DFT results

Sb substituting for S in a sheet of GeS (12.5% Sb) was studied in r²SCAN, where its vacuum work function equals 4.78 eV.

Hg_Ga (4-fold site) in GaVC2 (P3m1, #156) (1/8 substitution) was studied in LDA (remark: doubtful: it includes the strain energy of another functional's geometry), where its substitution energy E_sub equals 1.68 eV.

Within vdW-DF-C09, an isolated sheet of BiVC2 (P3m1, #156) (1-layer-thick film) is found to have an electronic density of states near the Fermi level (within about 0.2 eV) of 0.483 states/eV per atom.

La8O4Se3S5 (P1, #1) was studied in PBEsol, where its formation energy per atom equals -2.68 eV atom⁻¹.

Within PBEsol, Ce (Fm-3m, #225) is found to have an atomic volume of 23.8 Å^3/atom. As measured, Ce (P63/mmc) has a volume of 34.38 Å³/atom (diffraction).

Within EAM (force field), TiAl4 (C2/m, #12) is found to have an atomic volume of 17.0 Å^3/atom.

Neutral Ga_Cu in chalcopyrite CuGaSe2 (32-atom simulation cell) was studied in PW91, where its theoretical E_gap (HOMO-LUMO) equals 0.000 eV.

Within SevenNet-l3i5 (machine-learned potential), Cl substituting for O (next to 2 Ge and 1 Sn) in GeSnO4 (Cmmm) (1 in 16) is found to have a substitution energy E_sub of 2.78 eV.

HfV2TiO8 (Cmm2) was studied in PBEsol+U, where its net spin moment equals 0.17 Bohr magnetons per atom.

a (001)-oriented CoFe surface (P2/c, #13) (8.0 Å thick layer) was studied in MEAM (force field), where its E_surf equals 2.34 J/m2.

F substituting for O in LiNbO2 (P63/mmc) (1 in 16) was studied in r²SCAN+D3(BJ)-ATM (remark: doubtful), where its M_tot per cell equals 0.125 μ_B and its largest atomic spin magnetic moment equals 0.018 μ_B.

GeSi2O6 (C2, #5) was studied in PBEsol, where its atomic volume equals 13.1 Å^3/atom.

An isolated sheet of In2SeS (Pm, #6) (N = 2 layers) was studied in LDA, where its E_vac − E_CBM equals 4.80 eV.

Within WC, a (11-20)-oriented ZrBeSi surface (P6_3/mmc, #194) (5.6 Å thick layer) (remark: doubtful: it includes the strain energy of another functional's geometry) is found to have an E_surf of 2.49 J/m2.

A neutral N vacancy (site 3 of 6) in In2GaN3 (P3m1) (36-atom cell, from the pure elements) was studied in PBE, where its defect formation energy equals 2.02 eV.

Within LDA, an isolated sheet of Bi2Te3 (R-3m, #166) (1-layer-thick film) is found to have an E_vac − E_CBM of 4.57 eV. Experiment gives Bi2Te3 (R-3m) an electron affinity of 5.2 eV.